HSE06 gives CePo2 (No. 129) a theoretical E_g of 0.00 eV.
HSE06 gives rock-salt VN (Fm-3m) a theoretical E_g of 0.00 eV. In experiments on VN (Fm-3m), the band gap is 0 eV (NaCl type, a metal, no gap).
HSE06 gives Al2Mg2Se3Te2 (No. 164) a theoretical E_g of 2.58 eV.
HSE06 predicts that IrS6V2 (No. 2) has a theoretical E_g of 1.27 eV.
HSE06 predicts that Y6ZnSe5 (C2/m) has a theoretical E_g of 0.00 eV.
r²SCAN gives Ti6GaSn (Amm2) a theoretical E_g of 0.00 eV.
r²SCAN gives Co2CuPt9 (No. 123) a theoretical E_g of 0.00 eV.
HSE06 predicts that (H3O)SbF6 (I213) has a theoretical E_g of 7.45 eV.
HSE06 gives InO2W (No. 12) a theoretical E_g of 0.00 eV.
HSE06 predicts that CuO14S2Te2Y2 (No. 2) has a theoretical E_g of 4.35 eV.
HSE06 predicts that RbK2PaF8 (I-4m2) has a theoretical E_g of 6.74 eV.
HSE06 gives F6Li2NaZn (No. 15) a theoretical E_g of 1.28 eV.
HSE06 predicts that C10H8N6 (P21) has a theoretical E_g of 3.93 eV.
r²SCAN predicts that Ge2PdSc3Zn3 (No. 189) has a theoretical E_g of 0.00 eV.
HSE06 predicts that K3FeF6 (Fm-3m) has a theoretical E_g of 5.42 eV.
HSE06 gives AlBa2BiO6 (No. 166) a theoretical E_g of 2.35 eV.
HSE06 gives YCl3 (P-31c) a theoretical E_g of 6.04 eV.
r2SCAN+rVV10 gives KRb2Te4U (No. 10) a theoretical E_g of 0.35 eV.
r²SCAN predicts that KO6Pr2Ta (No. 12) (remark: 4f levels left out) has a theoretical E_g of 4.11 eV.
HSE06 gives Cl2NbSe2 (No. 2) a theoretical E_g of 1.87 eV.
HSE06 predicts that PRuTa (No. 62) has a theoretical E_g of 0.00 eV.
HSE06 predicts that Ge2In6O9Pt (No. 225) has a theoretical E_g of 2.55 eV.
HSE06 predicts that Cs3Al2H9 (P63/mmc) has a theoretical E_g of 4.34 eV.
HSE06 gives GeSe (No. 44) a theoretical E_g of 0.99 eV. In the lab, GeSe (Pnma) shows a band gap of 1.2 eV (optical).
HSE06 gives Cl2GeTbTm (No. 156) (remark: 4f levels left out) a theoretical E_g of 0.36 eV.
HSE06 predicts that RaTe2 (No. 140) has a theoretical E_g of 1.24 eV.
r²SCAN predicts that CuLiTe (No. 129) has a theoretical E_g of 1.53 eV.
HSE06 gives Cl6CsNaU (No. 163) a theoretical E_g of 3.33 eV.
r²SCAN gives K3O8S2Tl (No. 164) a theoretical E_g of 4.40 eV.
HSE06 gives Ba4AsOTe (Cmcm) a theoretical E_g of 0.00 eV.
HSE06 predicts that CeS4SrTl2 (No. 10) has a theoretical E_g of 1.05 eV.
HSE06 predicts that C20H22CuN4O8 (No. 2) has a theoretical E_g of 3.31 eV.